First-principles data

## Ca3Pt2Ni7 (space group #166), neutral missing Ni atom (v(Ni)) (7-fold site), 36-atom host supercell, chemical potentials taken from the elemental phases
PBEsol results
E_f: 1.34 eV

## Ti2TaAl3 (space group #65)
r2SCAN+SOC results
atomic volume: 16.1 A^3/atom

## Cd3HgS2Te2 (space group #156), (11-20) facet, thickness t = 4.4 Å
HSE06 results
IP: 6.16 eV

## Y2Zn2In (space group P4/mbm)
r2SCAN+D3(BJ) results
average DOS within approximately ±0.4 eV of the Fermi level: 0.666 states/eV per atom

## MgCdHgS3, (010) film, about 8 Å thick ({100} on the underlying tetragonal axes), with Se for the outermost S
HSE06 results
calculated minimum direct band gap: 2.134 eV

## Ba2Sc2Sb2P (space group #139), neutral P on the Sb site (P(Sb)), 35-atom supercell
r2SCAN results
average DOS within approximately ±0.4 eV of the Fermi level: 0.758 states/eV per atom

## Zr2Ni2Sn (space group #136), neutral missing Ni atom (v(Ni)), 40-atom host supercell, chemical potentials taken from the elemental phases
r2SCAN results
E_f: 1.33 eV

## Ti4Pt3 (space group #148), Mn on the Ti site (Mn(Ti)) (site 2 of 3), 1-in-16 replacement
r2SCAN results
spin polarisation in the vicinity of the Fermi level: -1.14 %
total magnetization of the cell: 1.599 μ_B
largest on-site spin moment: 3.776 μ_B

## Ta2NbMoSe8 (space group #187), neutral Mo on the Ta site (Mo(Ta)), 36-atom supercell
r2SCAN+rVV10 results
average displacement of first-nearest-neighbor atoms away from the defect site: -0.033 Å
maximum change in position of a host atom: 0.038 Å

## Ag2CuAl2 (space group #44)
EAM (force field) results
remark: doubtful: it relaxed to a cell whose proportions differ from the given one's by over 8%
incompressibility: 117 GPa

## FeRh3Al2 (space group #123), Mn on the Fe site (Mn(Fe)), 1-in-4 replacement
PBEsol+DMFT results
largest long-lived d-shell local moment in the paramagnetic state: 4.007 μ_B
largest instantaneous d-electron local moment: 4.105 μ_B

## Nb3V4Sn2 (space group #164), (11-20) facet, thickness t = 4.5 Å
PBEsol results
work function Φ: 4.23 eV

## V3CrFe10 (space group #38)
MACE-MPA-0 (machine-learned potential) results
atomic volume: 12.1 A^3/atom

## Ba2NiF6, (0001)-oriented film, approximately 9 Å thick, indexed in the ordered unit cell, with Sr on the outermost Ba sites
HSE06 results
magnetic moment: 0.22 μB per atom

## delafossite CuGaO2 (space group #166), Bi on the Ga site (Bi(Ga)), x_Bi = 25%
rSCAN results
calculated largest spacing between adjacent energy levels near the Fermi level: 1.612 eV
calculated HOMO-LUMO gap: 1.612 eV
experiment: undoped CuGaO2 (R-3m): band gap = 2.55 eV (powder, optical absorption)

## Ba4GeTeBr2 (space group #10)
HSEsol results
calculated bandgap: 0.31 eV

## gamma-MoC (space group #187), Lu on the Mo site (Lu(Mo)), 1-in-18 replacement
BEEF-vdW results
remark: doubtful: it includes the strain energy of another functional's geometry
ΔE_sub: 2.45 eV

## In5GaP4As2 (space group #115), Ge on the In site (Ge(In)) (next to 2 As and 2 P), 1-in-10 replacement
PBEsol results
calculated HOMO-LUMO gap: 0.000 eV

## half-Heusler TiPtGe, Rh on the Ti site (Rh(Ti)), 1-in-8 replacement
PBEsol results
remark: doubtful: the moment doesn't fit the electron count, so bands are partly filled on this k-mesh
total magnetization of the cell: 0.558 μ_B
largest on-site spin moment: 0.215 μ_B

## Co2ZrSi2 (space group #139)
PBEsol results
average DOS within approximately ±0.4 eV of the Fermi level: 0.571 states/eV per atom
Hill shear modulus: 119.7 GPa
VRH Young's modulus: 299.6 GPa
C11: 333.4 GPa
C12: 131.8 GPa
C13: 130.9 GPa

## α-Sr2VO4 (space group I4/mmm), Bi substituting for Sr, 1 in 10
r2SCAN results
lattice constant a: 3.791 Å
length of lattice vector c: 12.78 Å
mean dopant–neighbour distance over the 9 closest atoms: 2.622 Å
ΔV_atom/V_atom: 0.388 %

## HfTa4CN3 (space group #8)
PET-OMAD-S (machine-learned potential) results
atomic volume: 11.7 A^3/atom

## wolframite-type NiWO4, Pt on the Ni site (Pt(Ni)), 1-in-4 replacement
PBEsol results
remark: doubtful: a missing or small moment may come from starting with too little spin, or none
ΔE_sub: 2.22 eV

## In5GaP2Sb4 (space group Cm)
PET-MAD-S 1.6 (machine-learned potential) results
incompressibility: 49 GPa

## LuMnRuSi2 (space group #119)
r2SCAN results
transverse acoustic velocity vT in polycrystalline form: 3.245 km/s
θD from the mean sound velocity: 428.1 K

## Co2PtNi3 (space group #38)
EAM (force field) results
atomic volume: 11.4 A^3/atom

## Ga2S2Te (space group #109), Mn on the Ga site (Mn(Ga)), 1-in-12 replacement
LDA results
total magnetization of the cell: 4 μ_B
largest on-site spin moment: 4.039 μ_B

## InAl2P2Sb (space group #8), N on the P site (N(P)) (next to 3 Al and 1 In), 1-in-12 replacement
SCAN+rVV10 results
remark: doubtful: it includes the strain energy of another functional's geometry
ΔE_sub: 0.37 eV

## WFe2Ni (space group #123), Al on the Fe site (Al(Fe)), 1-in-16 replacement
r2SCAN+rVV10 results
average DOS within approximately ±0.4 eV of the Fermi level: 0.725 states/eV per atom
spin polarisation in the vicinity of the Fermi level: 10.23 %
total magnetization of the cell: 15.16 μ_B
largest on-site spin moment: 2.215 μ_B

## FePd3 (space group #194), neutral Fe on the Pd site (Fe(Pd)), 24-atom supercell
HSE06 results
average DOS within approximately ±0.4 eV of the Fermi level: 0.354 states/eV per atom
spin polarisation in the vicinity of the Fermi level: -31.06 %
total magnetization of the cell: 29.34 μ_B
largest on-site spin moment: 3.851 μ_B

## Pt (space group #225), substitutional Mg dopant (Mg(Pt)), 1-in-27 replacement
TM results
average DOS within approximately ±0.4 eV of the Fermi level: 1.336 states/eV per atom

## GaS (space group R-3m), Ru substituting for S, 1 in 14
HSE06 results
remark: doubtful: it includes the strain energy of another functional's geometry
ΔE_sub: 4.30 eV